DFT results

HSE12s run on beta-Sn (I41/amd), -3.6% uniaxial strain along [100], other dimensions held finished: computed band gap = 0.00 eV; vs experimental value: unstrained Sn (I41/amd): band gap = 0 eV (a metal, no gap)
optB88-vdW run on rhombohedral BaTiO3 (R3m), -0.8% uniaxial strain along [1-100] finished: computed band gap = 2.21 eV; vs experimental value: BaTiO3 (P4mm): band gap = 3.3 eV (n-type)
OFR2 run on PdAu₃N (#221) finished: computed band gap = 0.00 eV
r²SCAN+D3(BJ) run on AsH (#40) finished: computed band gap = 0.95 eV
mBJ run on Sr₆SiGeO₂ (#44), at 1.5 GPa finished: computed band gap = 0.54 eV
r²SCAN+D3(BJ) run on AcF₂I (#164), -1.6% uniaxial strain along [1-100] finished: computed band gap = 4.79 eV
DSH run on lithium orthoniobate (Li₃NbO₄) (#139), at 6 GPa finished: computed band gap = 3.37 eV
DFT (r2SCAN) run on Zn₃S₂Se (#160), +3% biaxial strain in the (0001) plane finished: computed band gap = 2.12 eV
DFT (r2SCAN) run on MgAgGaSe3 (Cm) finished: computed band gap = 0.71 eV
HSE12 run on Sr2PdCuN (P4/mmm) (remark: doubtful) finished: computed band gap = 0.60 eV
DFT (LDA) run on Rh₄NiAu (#123) finished: computed band gap = 0.00 eV
hybrid DFT (HSE06) run on ScZn3 (Fm-3m) finished: computed band gap = 0.00 eV
hybrid DFT (HSE06) run on TaAg₂Cu₃ (#99), at 4 GPa finished: computed band gap = 0.00 eV
hybrid DFT (HSE06) run on ZrNi₂Ag₃ (#191) finished: computed band gap = 0.00 eV
DD-r²SCANH run on hexagonal molybdenum ditelluride, -3% biaxial strain in the (0001) plane, other dimensions held finished: computed band gap = 1.02 eV; vs experimental value: unstrained MoTe2 (2H, P63/mmc): band gap = 1.0 eV
hybrid DFT (HSE06) run on Hg₂PCl₂ (#12) finished: computed band gap = 2.52 eV
DFT (LDA) run on TaPt₅ (#12), -1.5% biaxial strain in the (001) plane finished: computed band gap = 0.00 eV
DFT (r2SCAN) run on Al₃P₂As (#115), at 3 GPa finished: computed band gap = 1.70 eV
hybrid DFT (HSE06) run on Rh₄GaAlSn₂ (#47) finished: computed band gap = 0.00 eV
DFT (r2SCAN) run on Al3Ga2Sb2As3 (Cm) finished: computed band gap = 1.19 eV
DFT (PBEsol) run on Pd₄ZnGaP (#123) finished: computed band gap = 0.00 eV
TASK run on Lu₂S₂Te (#164), on the lattice of La2S2Te finished: computed band gap = 2.84 eV
HSE06+D3(BJ) run on orthorhombic CuGeO3 (Pmma), +0.5% biaxial strain in the (001) plane (remark: not the ground state) finished: computed band gap = 3.40 eV; vs experimental value: unstrained CuGeO3 (orthorhombic chain germanate, Pmma): band gap = 3.5 eV (optical absorption)
DFT (PBEsol) run on GaAl2B2N5 (Imm2), at 4 GPa finished: computed band gap = 2.62 eV